Benchmark for RbAu5 (P6/mmm)

Lattice constant a: calculated: DFT-PBEsol 5.77 Å; DFT-r2SCAN 5.845 Å; DFT (LDA) 5.686 Å | lab: 5.762 Å (diffraction); 5.76 Å (diffraction)
Volume: calculated: DFT-r2SCAN 21.97 Å³/atom; PET-OMAD-S (machine-learned potential) 21.21 Å³/atom; SevenNet-0 (machine-learned potential) 23.15 Å³/atom; r²SCAN+SOC 21.78 Å³/atom; DFT (LDA) 20.57 Å³/atom; DFT-PBEsol 21.28 Å³/atom; PET-OMat-S (machine-learned potential) 22.82 Å³/atom; PET-MAD-S 1.6 (machine-learned potential) 22.27 Å³/atom; r²SCAN+D3(BJ) 21.58 Å³/atom; r²SCAN+rVV10 21.5 Å³/atom; DFT-PBE 22.69 Å³/atom; BEEF-vdW 23.75 Å³/atom; rev-vdW-DF2 22.07 Å³/atom; SCAN 21.83 Å³/atom | lab: 21.29 Å³/atom (diffraction); 21.30 Å³/atom (diffraction)
Lattice constant c: calculated: DFT-r2SCAN 4.461 Å; DFT (LDA) 4.408 Å | lab: 4.442 Å (diffraction)